Within HSE06, BaZrF6 (Cmme) is found to have a lattice constant a of 7.670 Å, a lattice parameter b of 11.38 Å, a lattice parameter c of 5.552 Å, a calculated density of 4.694 g/cm^3, an average nearest-neighbor distance of 2.155 Å and a closest atom–atom distance of 2.029 Å. Experimentally, BaZrF6 (Cmme) has a = 7.681, b = 11.357, c = 5.511 Å (293 K, diffraction, on the paper's own axes).

A B_Te center in paratellurite (TeO2) (1 out of 8) was studied in r2SCAN, where its lattice constant a equals 4.884 Å, its lattice parameter c equals 7.383 Å, its average distance from the dopant site to its 4 nearest neighbors equals 1.763 Å and its per-atom volume change ΔV/V0 equals -2.590 %.

Within r2SCAN, Y6In2O (Fm-3m, No. 225) is found to have a lattice constant a of 9.682 Å.

A H_O center (site 3 of 3) in Ta2O5 (Cmmm, No. 65) (20% H substitution) was studied in r2SCAN, where its lattice constant a equals 3.777 Å, its lattice parameter b equals 12.46 Å, its lattice parameter c equals 3.790 Å, its average distance from the dopant site to its 2 nearest neighbors equals 1.861 Å and its per-atom volume change ΔV/V0 equals -7.539 %.

BaZrNb2O8 (P-3m1, No. 164) was studied in HSE06, where its lattice constant a equals 5.897 Å, its lattice parameter c equals 7.261 Å, its calculated density equals 4.119 g/cm^3, its average nearest-neighbor distance equals 1.927 Å and its closest atom–atom distance equals 1.759 Å.

Within r2SCAN, a Pd_Al center in Mn2AlB2 MAB phase (1 out of 5) (remark: doubtful) is found to have a lattice constant a of 2.940 Å, a lattice parameter b of 11.13 Å, a lattice parameter c of 3.009 Å, an average distance from the dopant site to its 2 nearest neighbors of 2.234 Å and a per-atom volume change ΔV/V0 of 10.54 %.

Within r2SCAN+D3(BJ), gamma-GaSe is found to have a lattice constant a of 3.755 Å and a lattice parameter c of 24.10 Å. Experimentally, it has a = 3.747, c = 23.91 Å (γ).

A Zn_Mo center in ZrMo2O8 (P-3m1, No. 164) (25% Zn substitution) was studied in r2SCAN+D3(BJ), where its lattice constant a equals 6.009 Å, its lattice parameter c equals 4.959 Å, its average distance from the dopant site to its 4 nearest neighbors equals 2.001 Å and its per-atom volume change ΔV/V0 equals -11.08 %.

An In_Sn center (site 1 of 2) in ordered PbSn2S1.5Se1.5 (P2/m, No. 10) (1 out of 8) was studied in PBEsol, where its lattice constant a equals 7.220 Å, its lattice parameter b equals 4.137 Å, its lattice parameter c equals 10.20 Å, its average distance from the dopant site to its 6 nearest neighbors equals 2.908 Å and its per-atom volume change ΔV/V0 equals -0.708 %.

AuInBi (P3m1) was studied in r2SCAN, where its lattice constant a equals 4.702 Å and its lattice parameter c equals 12.41 Å.

WCoNi (C2, No. 5) was studied in r2SCAN, where its lattice constant a equals 4.422 Å, its lattice parameter b equals 7.702 Å, its lattice parameter c equals 2.631 Å, its calculated density equals 13.89 g/cm^3, its average nearest-neighbor distance equals 2.533 Å and its mean bond length at the Ni site for 12-fold coordination equals 2.571 Å.

A Tl_Pb center in Pb2FeNbO6 (I4/mmm, No. 139) (1 out of 6) was studied in PBEsol (remark: not the ground state), where its lattice constant a equals 5.611 Å, its lattice parameter c equals 7.922 Å, its average distance from the dopant site to its 12 nearest neighbors equals 2.873 Å and its per-atom volume change ΔV/V0 equals -1.145 %.

CsAcSSe (R3m) was studied in r2SCAN, where its lattice constant a equals 4.523 Å and its lattice parameter c equals 25.20 Å.

AgNCO (P21/m, No. 11) was studied in rev-vdW-DF2, where its lattice constant a equals 3.906 Å, its lattice parameter b equals 5.796 Å and its lattice parameter c equals 5.781 Å. As measured, AgNCO (P21/m) has a = 5.474, b = 6.378, c = 3.417 Å (neutron powder diffraction, on the paper's own axes).

A Sb_Si center (site 3 of 5) in ordered TiNbSi1.25Ge0.75 (Pm, No. 6) (1 out of 10) was studied in r2SCAN, where its lattice constant a equals 8.909 Å, its lattice parameter b equals 3.596 Å, its lattice parameter c equals 8.950 Å, its average distance from the dopant site to its 12 nearest neighbors equals 2.915 Å and its per-atom volume change ΔV/V0 equals 2.246 %.

Within r2SCAN, P substituting for Ge (site 1 of 2) in Ge3Si5 (I-42m) (1 in 12) is found to have a lattice constant a of 5.538 Å, a lattice parameter c of 10.85 Å, an average distance from the dopant site to its 4 nearest neighbors of 2.346 Å and a per-atom volume change ΔV/V0 of -1.061 %.

Within r2SCAN, Ta17CuN18 (R3m) is found to have a lattice constant a of 9.006 Å and a lattice parameter c of 17.39 Å.

Au5Ag2Cu (C2/m) was studied in r2SCAN, where its lattice constant a equals 5.720 Å, its lattice parameter b equals 5.720 Å and its lattice parameter c equals 8.669 Å.

Bi substituting for V in V3Ni (Pm-3n) (1 in 24) was studied in r2SCAN, where its lattice constant a equals 4.676 Å, its average distance from the dopant site to its 14 nearest neighbors equals 2.808 Å and its per-atom volume change ΔV/V0 equals 2.671 %.

A Bi_Sn center in zeta-Cu10Sn3 (P63/m, No. 176) (1 out of 6) was studied in r2SCAN, where its lattice constant a equals 7.309 Å, its lattice parameter c equals 7.913 Å, its average distance from the dopant site to its 13 nearest neighbors equals 2.857 Å and its per-atom volume change ΔV/V0 equals 1.915 %.

A P_S center in CoTeS2 (R-3m, No. 166) (7.14% P substitution) was studied in r2SCAN, where its lattice constant a equals 3.419 Å, its lattice parameter c equals 22.92 Å, its average distance from the dopant site to its 3 nearest neighbors equals 2.207 Å and its per-atom volume change ΔV/V0 equals 0.862 %.

ZrAuGe2 (C2/m, No. 12) was studied in r2SCAN, where its lattice constant a equals 5.534 Å, its lattice parameter b equals 5.535 Å and its lattice parameter c equals 9.859 Å.

Within r2SCAN, Pd3PtZn2 (P4/mmm, No. 123) is found to have a lattice constant a of 2.850 Å, a lattice parameter c of 10.54 Å, a calculated density of 12.51 g/cm^3, an average nearest-neighbor distance of 2.628 Å and a mean bond length at the Zn site for 12-fold coordination of 2.690 Å.

Within r2SCAN, Sb substituting for Al in Ti4AlN3 (P63/mmc) (16.7% Sb) is found to have a lattice constant a of 2.996 Å, a lattice parameter c of 23.40 Å, an average distance from the dopant site to its 12 nearest neighbors of 2.919 Å and a per-atom volume change ΔV/V0 of 0.668 %.